Simulation summary

When B-V2O5 [C2/c] is calculated with r2SCAN+D3(BJ)-ATM, the calculated E$_g$ (direct) is 1.789 eV. Experiment gives V2O5 (Pmmn) a smallest direct gap of 2.3 eV (powder, diffuse reflectance).

When Cd2Be2S3Se [Pmm2] is calculated with DFT-PBEsol, the calculated E$_g$ (direct) is 1.719 eV.

We ran DFT (LDA) on NaBiSe$_2$ [R$\bar{3}$m] and found that its calculated E$_g$ (direct) is 1.113 eV.

When Ba$_2$YAsO$_6$ [Fm$\bar{3}$m] is calculated with DD-RSH-CAM, the calculated E$_g$ (direct) is 6.742 eV.

When O [Cmcm] (under 1.5 GPa pressure) is calculated with DD-r2SCANH, the calculated E$_g$ (direct) is 2.109 eV.

When K$_4$SiGeSb$_4$ [I222] (same cell size and shape as K$_4$SiGeAs$_4$) is calculated with ωB97X, the calculated E$_g$ (direct) is 4.831 eV.

We ran PBEsol+D3(BJ) on Ga$_2$AlAs$_3$ [I$\bar{4}$m2] ((001) biaxial strain, ε = +2%) and found that its calculated E$_g$ (direct) is 0.708 eV.

We ran HISS+SOC on LaThN$_2$I [P2$_1$/m] and found that its calculated E$_g$ (direct) is 3.697 eV, its hole effective mass (harmonic mean over directions) is 1.462 m₀, its polycrystalline shear modulus in the Voigt-Reuss-Hill approximation is 20.42 GPa, its isotropic Young's modulus in the Voigt–Reuss–Hill (VRH) scheme is 53.89 GPa, its polycrystalline Poisson's ratio ν (Hill average) is 0.320 and its longitudinal wave speed c$_L$ in a polycrystal is 3.380 km/s.

We ran AK13 on 2H-GaS (uniaxial [0001] strain of +1.5%) and found that its calculated E$_g$ (direct) is 3.136 eV. In the lab, unstrained GaS (P63/mmc) shows a smallest direct gap of 2.83 eV (single crystal, 298 K, peak position, possibly excitonic, reflection peak).

We ran DD-PBE0+SOC on PbNb$_2$O$_6$ [C2/m] and found that its calculated E$_g$ (direct) is 4.348 eV.

When Ba2TlO3Br [P4/nmm] is calculated with DFT-r2SCAN, the calculated E$_g$ (direct) is 1.419 eV.

When CuHg$_2$AlTe$_4$ [Cm] is calculated with DFT-HSE06, the calculated E$_g$ (direct) is 0.770 eV and the hole effective mass (harmonic mean over directions) is 0.201 m₀.

When HfSi5C6 [R3] (-3% biaxial strain in the (0001) plane) is calculated with evGW@r2SCAN, the calculated E$_g$ (direct) is 3.145 eV.

When Ge$_3$Si$_2$ [R$\bar{3}$m] ((0001) biaxial strain, ε = +1.5%) is calculated with DFT-PBEsol, the calculated E$_g$ (direct) is 0.317 eV.

We ran SCAN+rVV10 on KTlS [P3m1] and found that its calculated E$_g$ (direct) is 1.902 eV.

We ran SCAN0 on BaCaSnO4 [Cmcm] (on the lattice of BaSrSnO4) and found that its calculated E$_g$ (direct) is 5.201 eV.